Computed values

DD-RSH-CAM predicts that triclinic SICl (space group P1) has a computed smallest direct gap of 3.212 eV.

vdW-DF-cx predicts that monoclinic Ba4Au2AsP (space group P2/m) has a computed smallest direct gap of 0.734 eV.

AM05 gives monoclinic ZrSe2 (space group P21/m) a computed smallest direct gap of 0.736 eV. Measurements on ZrSe2 (P-3m1) find a smallest direct gap of 1.61 eV.

r2SCAN meta-GGA gives rhombohedral MgZn4SSe4 (space group R3m) (at 1.5 GPa) a computed smallest direct gap of 2.106 eV.

GW (G₀W₀@r2SCAN) gives monoclinic PdTeO3 (space group P21/m) (+1% biaxial strain in the (001) plane, other dimensions held) a computed smallest direct gap of 2.222 eV.

HSE06 hybrid DFT gives rhombohedral Li2MgZnN2 (space group R3m) a computed smallest direct gap of 2.635 eV.

vdW-DF-cx gives trigonal TiZr2S3Se3 (space group P3m1) a computed smallest direct gap of 0.254 eV.

WC gives marcasite-type FeSe2 (space group Pnnm) a computed smallest direct gap of 0.786 eV.